Calculated properties

WMo2ReS8 in P-6m2, no. 187, +1% axial strain in the [11-20] direction
functional: GFN1-xTB (tight binding)
density of electronic states g(E) within roughly 0.4 eV on either side of the Fermi level: 0.207 states/eV per atom
energy relative to the unstrained structure: 0.626 meV atom⁻¹
uniaxial stress σ (positive in tension): 1.167 GPa

orthorhombic tridymite (SiO2) in C2221, +2% biaxial strain in the (001) plane
functional: non-SCC DFTB (tight binding)
cell volume per atom: 14.5 Å³ per atom
experiment: unstrained SiO2 (C2221): volume = 15.08 Å³/atom (diffraction)

V3PdZn8 in P4/mmm, no. 123
functional: MACE-MPA-0 (machine-learned potential)
remark: not the ground state
elastic stiffness c44: 86.13 GPa

SnSi5C4Ge2 in P3m1, +1% biaxial strain in the (10-10) plane
functional: DFT-r2SCAN
density of electronic states g(E) within roughly 0.4 eV on either side of the Fermi level: 0.132 states/eV per atom
energy relative to the unstrained structure: 2.553 meV atom⁻¹
⟨σ∥⟩ (tension positive): 3.007 GPa

Mn2FePt9 in P4/mmm, no. 123
functional: r²SCAN+rVV10
remark: doubtful: it includes the strain energy of another functional's geometry
formation energy: -0.45 eV/atom

K4ZnCSe in R3m, no. 160, (0001) biaxial strain, ε = -3%
functional: PET-OMat-S (machine-learned potential)
energy relative to the unstrained structure: 6.917 meV atom⁻¹
⟨σ∥⟩ (tension positive): -1.202 GPa

TaVN2 in P-6m2, no. 187, (0001) biaxial strain, ε = -2%
functional: PET-OMAD-S (machine-learned potential)
energy relative to the unstrained structure: 17.00 meV atom⁻¹
⟨σ∥⟩ (tension positive): -14.67 GPa

Ba2PCl in R-3m, no. 166, +3% axial strain in the [1-100] direction
functional: DFT (LDA)
lowest Γ-point phonon frequency excluding acoustic modes (imaginary reported as negative): 75.28 cm-1